tetradymite-type Sb2SeTe2, P-for-Sb substitution (PSb), substituted fraction x = 1/14; r²SCAN+rVV10; theoretical largest Eg near the Fermi energy 0.273 eV; theoretical HOMO-LUMO gap 0.273 eV [experiment: undoped Sb2SeTe2 (R-3m): band gap = 0.34 eV (296 K, optical transmission)]